1. CaNi2AgZn2 (P-3m1): WC density of states within about 0.2 eV of the Fermi level 0.506 states/eV per atom
2. scandium rhodium platinum boride (ScRh₂PtB) (P4/mmm): DFT-PBEsol density of states within about 0.2 eV of the Fermi level 0.060 states/eV per atom, shear modulus (Hill average) 94.25 GPa, Young's modulus (Hill average) 247.2 GPa, elastic constant C11 386.8 GPa, elastic constant C12 136.5 GPa, elastic constant C13 120.0 GPa
3. AlB2-type CrB₂, sheared by +2.25% between the [11̄00] and [112̄0] axes: r2SCAN+SOC density of states within about 0.2 eV of the Fermi level 0.395 states/eV per atom, largest spin moment on one atom 2.157 μB, largest orbital moment on one atom, in size 0.010 μB [experiment: unstrained CrB2 (hexagonal C32 (AlB2-type), P6/mmm): ordered moment = 0.5 μB (single crystal, for Cr, neutron scattering)]
4. Zn-Ti compound ZnTi₅ (P6̄m2), at the lattice parameters of MgTi₅: WC density of states within about 0.2 eV of the Fermi level 1.027 states/eV per atom
5. orthorhombic Cu₂GeSe₃, under biaxial strain of +0.5% in the (010) plane: WC density of states within about 0.2 eV of the Fermi level 0.166 states/eV per atom
6. nickel aluminum germanide (NiAlGe) (P4/nmm): DFT-HSE06 density of states within about 0.2 eV of the Fermi level 0.263 states/eV per atom
7. 1T-TiSe₂ (P3̄m1), +3.6% strain along the [112̄0] axis, no transverse cell relaxation: r2SCAN+D3(BJ) density of states within about 0.2 eV of the Fermi level 0.210 states/eV per atom, mean Fermi velocity 2.776 10⁵ m/s, energy relative to the unstrained cell 10.10 meV/atom, uniaxial stress, positive in tension 3.952 GPa
8. Lu-Pd-Ga compound LuPd₂Ga₂ (I4/mmm): MS2 density of states within about 0.2 eV of the Fermi level 0.576 states/eV per atom
9. palladium copper arsenide (Pd₂CuAs) (Fm3̄m): vdW-DF density of states within about 0.2 eV of the Fermi level 0.398 states/eV per atom, mean Fermi velocity 6.662 10⁵ m/s
10. CaLaPd2As2 (P-3m1): WC (remark: doubtful: the average over energy may be far from the value at the Fermi level itself, and can even change the other way) density of states within about 0.2 eV of the Fermi level 0.324 states/eV per atom
11. VNiAs (P-62m): TASK (remark: doubtful: the average over energy may be far from the value at the Fermi level itself, and can even change the other way) density of states within about 0.2 eV of the Fermi level 0.910 states/eV per atom
12. strontium copper silicide (SrCu₂Si) (P6₃/mmc): DFT-r2SCAN density of states within about 0.2 eV of the Fermi level 0.326 states/eV per atom
13. Ag-Cu compound Ag₅Cu (Pmmm): vdW-DF-cx density of states within about 0.2 eV of the Fermi level 0.269 states/eV per atom
14. CV₂ (P3̄m1), under uniaxial strain of -1.2% in the [112̄0] direction: DFT-HSE06 density of states within about 0.2 eV of the Fermi level 0.259 states/eV per atom, energy relative to the unstrained cell 0.620 meV/atom, uniaxial stress, positive in tension -3.017 GPa
15. niobium tungsten silicide (NbW₂Si₆) (C222): HSE12s density of states within about 0.2 eV of the Fermi level 0.199 states/eV per atom
16. molybdenum vanadium boride (MoVB₄) (Immm): HISS density of states within about 0.2 eV of the Fermi level 0.240 states/eV per atom